Calculated properties

optB86b-vdW gives monoclinic Li2ZrO3 a volume of 10.1 Å3/atom. Experiment gives Nb5Si3 (I4/mcm) a volume of 15.91 Å³/atom (diffraction). vdW-DF-cx gives Nb5Si3 (niobium silicide) in I4/mcm a volume of 15.9 Å3/atom. Experimentally, GdCd4O(BO3)3 (Cm) has a volume of 12.04 Å³/atom (293 K, diffraction). vdW-DF3-opt2 gives GdCd4O(BO3)3 in Cm a volume of 12.1 Å3/atom. In the lab, WB2 (P63/mmc) shows a volume of 8.91 Å³/atom (diffraction). RPBE gives ω-WB2 a volume of 9.4 Å3/atom. In the lab, YbS (Fm-3m) shows a volume of 22.87 Å³/atom (diffraction). revPBE gives rock-salt YbS in Fm-3m a volume of 22.5 Å3/atom. In the lab, CrCl2 (Pnnm) shows a volume of 22.88 Å³/atom (diffraction). vdW-DF3-opt2 gives CrCl2 in Pnnm a volume of 21.6 Å3/atom. Experiment gives BaSi2O5 (Pnma) a volume of 15.05 Å³/atom (diffraction). RPBE gives low-BaSi2O5 a volume of 16.3 Å3/atom. When LiCoO2 (R-3m) is measured, the volume is 8.04 Å³/atom (298 K, diffraction). BEEF-vdW predicts that O3-LiCoO2 has a volume of 8.3 Å3/atom. Experimentally, Sr (Fm-3m) has a volume of 56.32 Å³/atom (diffraction). PBE+D3 gives Sr in Fm-3m a volume of 52.1 Å3/atom. optB86b-vdW gives SrHI3O9 in P21/c a volume of 14.6 Å3/atom. As measured, Ca4GdO(BO3)3 (Cm) has a volume of 12.49 Å³/atom (diffraction). PBE0 gives Ca4GdO(BO3)3 in Cm a volume of 12.6 Å3/atom. Experiment gives Li2ZrF6 (P-31m) a volume of 11.12 Å³/atom (diffraction). B3LYP predicts that trigonal Li2ZrF6 has a volume of 11.3 Å3/atom.